Simulation summary

EAM (force field) gives AlTi3 (No. 194) (-0.75% biaxial strain in the (0001) plane) a volume of 17.0 Å³ per atom. In the lab, unstrained AlTi3 (P63/mmc) shows a volume of 16.72 Å³/atom (300 K, diffraction).